Sr4Cd4SiGe3 (space group I4mm) / r2SCAN / heat of formation: -0.5 eV per atom
W3Rh (space group Pm-3m) / HISS / theoretical bandgap: 0.0 eV
Sr2AuNi2 (space group Immm) / AM05 / density of electronic states g(E) within roughly 0.2 eV on either side of the Fermi level: 0.550 states/eV per atom
NaCuC2 (space group P4/mmm) / LDA / theoretical E_g^dir: 0.766 eV
MoAu2 (space group Fd-3m) / LDA / heat of formation: 0.8 eV per atom
Ta2Mo (space group P4/mmm) / HSE06 / density of electronic states g(E) within roughly 0.4 eV on either side of the Fermi level: 0.775 states/eV per atom
In2GaAlN4 (space group P-42m), -3% biaxial strain in the (001) plane / PBEsol+D3(BJ) / theoretical bandgap: 0.8 eV
Ti2P (space group P-62m) / PBEsol / phonon contribution to the basal-plane electrical resistivity at 300 K: 144.1 μΩ·cm / phonon resistivity ρ_ph parallel to c at T = 300 K: 185.1 μΩ·cm / electron-phonon coupling constant λ: 0.598 / electronic mean free path ℓ at 300 K: 1.930 nm
LiInO2 (space group I-42d) / LDA / mean high-frequency relative permittivity: 4.093 / mean long-wavelength refractive index: 2.023 / optical birefringence (extraordinary minus ordinary): 0.039
Mg4Hg2Se4TeS (space group Cm) / r2SCAN / average distance from the Mg site to its 4 nearest neighbors: 2.599 Å
cubic CaGeO3 perovskite / r2SCAN (remark: doubtful: two programs disagree under PBEsol) / static dielectric constant ε_0: 38 [expt.: CaGeO3 (perovskite, Pnma): static permittivity 25 (approximate, decompressed high-pressure phase, infrared reflectivity)]
Sc6NiPd2Zn3 (space group Cmmm) / PBEsol / isotropic aggregate V_P: 5.196 km/s / speed of sound (shear waves, polycrystal): 2.738 km/s / Debye temperature from elastic wave velocities: 352.1 K
LuNbO4 (space group Cmcm) / r2SCAN / min. optical phonon freq. at Γ (imag. as negative): 87.89 cm-1 / mean high-frequency relative permittivity: 3.550 / mean long-wavelength refractive index: 1.884
Sr2MgBN3 (space group P4/mmm) / MACE-MPA-0 (machine-learned potential) (remark: without LO-TO splitting) / ω_max(Γ): 1753 cm-1
zinc blende GaN / LDA / average volume per atom: 12 Å3/atom [expt.: GaN (P63mc): volume 11.52 Å³/atom (diffraction)]
V5Pt (space group C2/m) / HSE06 (remark: doubtful: the k-mesh, or the interpolation on it, may be too coarse) / density of electronic states g(E) within roughly 0.2 eV on either side of the Fermi level: 0.463 states/eV per atom
V4Ga2CN (space group P-3m1) / optB88-vdW (remark: doubtful: the average over energy may be far from the value at the Fermi level itself, and can even change the other way) / density of electronic states g(E) within roughly 0.2 eV on either side of the Fermi level: 0.660 states/eV per atom
NaBC (space group P63/mmc), +1.5% biaxial strain in the (0001) plane / r2SCAN / lattice parameter a: 2.849 Å / c-axis lattice parameter: 8.306 Å / theoretical density: 2.606 g/cm3 / average nearest-neighbor distance ⟨d_NN⟩: 1.980 Å / minimum first-shell distance around C: 1.645 Å / maximum distance from C to its first-shell neighbors: 1.645 Å
post-perovskite CaSnO3, +1% uniaxial deformation along [100] / rigid-ion Morse (force field) / ΔE vs. the undeformed cell: 1.149 meV/atom / axial stress under uniaxial loading (tensile positive): 3.019 GPa
CdHg4SeTe4 (space group R3m), +4.5% biaxial strain in the (11-20) plane, other dimensions held / r2SCAN / average nearest-neighbor distance ⟨d_NN⟩: 2.855 Å / minimum first-shell distance around Hg: 2.768 Å / maximum distance from Hg to its first-shell neighbors: 3.023 Å
LaWN3 (space group P21/m) / r2SCAN / average distance from the La site to its 6 nearest neighbors: 2.528 Å
Ge3S2Se3Te (space group P3m1), same cell size and shape as Hf3S2Se3Te / LDA / density of electronic states g(E) within roughly 0.2 eV on either side of the Fermi level: 0.400 states/eV per atom
LaAlSeS (space group Pm), (001) in-plane biaxial strain of +1.6%, no out-of-plane cell relaxation / PET-OMAD-S (machine-learned potential) / min. optical phonon freq. at Γ (imag. as negative): 92.72 cm-1
CsMgAgS2 (space group Cmme) / PBEsol / average volume per atom: 26 Å3/atom